Simulation summary

Mg$_{3}$O$_{4}$Zn(110) (#123), 4.2 Å thick film | r²SCAN+D4 | electron affinity 2.08 eV
AlAs | r²SCAN+D3(BJ) | volume 22.6 Å³/atom [expt.: volume = 22.67 Å³/atom (diffraction)]
Ag$_{4}$Cu$_{2}$GaSn (#38) | PBEsol | volume 15.9 Å³/atom
C$_{2}$TaZr(10$\bar{1}$0) (#166), 3.7 Å thick film | PBEsol | work function 3.25 eV
cotunnite (Cl$_{2}$Pb), (010) surface plane, 9.0 Å thick film | PBE | electron affinity 3.46 eV
CrCuS$_{2}$(11$\bar{2}$0) (#160), 6.9 Å thick film | PBEsol+U | largest spin moment on one atom 3.262 μB
ZrSiGeO6 (P2) | PBEsol (remark: doubtful: the cell and its end members may not have kept one structure) | energy of mixing from ZrSi2O6 and ZrGe2O6 in the C222 structure 3.686 meV/atom
CuPt-ordered AsIn$_{2}$Sb(11$\bar{2}$0) (#160), 4.4 Å thick film | WC | electron affinity 3.56 eV